Q: What does r2SCAN give for Li3VO4·6H2O (R3)?
A: The average volume per atom is 8.8 Å³ per atom.

Task: estimate the r2SCAN result for B2Co5Hf3 (P4/mbm).
Answer: average volume per atom 12.2 Å³ per atom

Task: estimate the r2SCAN result for MoNa2O8PY (Ibca).
Answer: average volume per atom 14.4 Å³ per atom

Q: What does r2SCAN give for Ba2Cu3Zn (Fmmm)?
A: The average volume per atom is 25.5 Å³ per atom.

Q: What does r²SCAN+rVV10 give for C10H15NO (P21)?
A: The average volume per atom is 8.0 Å³ per atom.

Task: estimate the r²SCAN+rVV10 result for As2SnSr2 (P4/mbm).
Answer: average volume per atom 27.4 Å³ per atom

Task: estimate the r2SCAN result for AsGeSc2 (R-3m).
Answer: average volume per atom 20.7 Å³ per atom

Task: estimate the r2SCAN result for Cu2NbTi2Zn5 (P4/mbm).
Answer: average volume per atom 14.4 Å³ per atom

Q: What does r2SCAN give for La4Ni2Pd5 (P2/m)?
A: The average volume per atom is 21.5 Å³ per atom.

Task: estimate the r2SCAN result for LaIrSbO (P4/nmm).
Answer: average volume per atom 20.1 Å³ per atom

Q: What does r²SCAN+rVV10 give for Ag3K3P2 (R-3m)?
A: The average volume per atom is 25.7 Å³ per atom.

Task: estimate the r²SCAN+rVV10 result for Te3Tl2Zr (P2_1/m).
Answer: average volume per atom 33.0 Å³ per atom

Task: estimate the r2SCAN result for V3PdPt12 (P4/mmm).
Answer: average volume per atom 14.9 Å³ per atom

Task: estimate the r²SCAN+rVV10 result for Ag2STe (Cm).
Answer: average volume per atom 23.3 Å³ per atom

Q: What does r²SCAN+rVV10 give for FNbO3Tl2 (I4mm)?
A: The average volume per atom is 16.6 Å³ per atom.

Q: What does r2SCAN give for AsMn2PSr (I4mm)?
A: The average volume per atom is 20.8 Å³ per atom.

Q: What does r²SCAN+rVV10 give for Cs6TlSb3 (P21/m)?
A: The average volume per atom is 45.5 Å³ per atom.

Q: What does r2SCAN give for AgIn2Y (I4/mmm)?
A: The average volume per atom is 23.0 Å³ per atom.

Q: What does r2SCAN give for Al5BaCuIr (Imm2)?
A: The average volume per atom is 19.3 Å³ per atom.

Task: estimate the r2SCAN result for Ni4Sc5Zn (P4/mmm).
Answer: average volume per atom 16.2 Å³ per atom

Task: estimate the r²SCAN+rVV10 result for PbTe2Tl2 (R-3m).
Answer: average volume per atom 34.4 Å³ per atom

Task: estimate the r2SCAN result for AlNiZr2 (P2_1/m).
Answer: average volume per atom 17.6 Å³ per atom

Q: What does r2SCAN give for Fe9Mg2Zr (R-3m)?
A: The average volume per atom is 14.1 Å³ per atom.

Task: estimate the r²SCAN+rVV10 result for CeIn4NaS8 (R3m).
Answer: average volume per atom 24.5 Å³ per atom

Q: What does r²SCAN+rVV10 give for La6P2Te3S (C2/m)?
A: The average volume per atom is 30.1 Å³ per atom.

Task: estimate the r²SCAN+rVV10 result for InNpI4 (C2/c).
Answer: average volume per atom 44.3 Å³ per atom

Q: What does r²SCAN+rVV10 give for C7H2NBr3 (P21/m)?
A: The average volume per atom is 16.0 Å³ per atom.
In experiments on C7H2NBr3 (P21/m), the volume is 16.62 Å³/atom (173 K, diffraction).

Q: What does r2SCAN give for Mo4V2W3 (P-3m1)?
A: The average volume per atom is 15.2 Å³ per atom.

Q: What does r2SCAN give for BaSrMgTaO6 (F-43m)?
A: The average volume per atom is 13.3 Å³ per atom.

Task: estimate the r²SCAN+rVV10 result for BiFeLa2Y (P4/mmm).
Answer: average volume per atom 27.7 Å³ per atom

Task: estimate the r2SCAN result for Ga6HfTa (P4/mmm).
Answer: average volume per atom 16.1 Å³ per atom

Q: What does r2SCAN give for Ge4La2Pd3Ti (P-4m2)?
A: The average volume per atom is 19.8 Å³ per atom.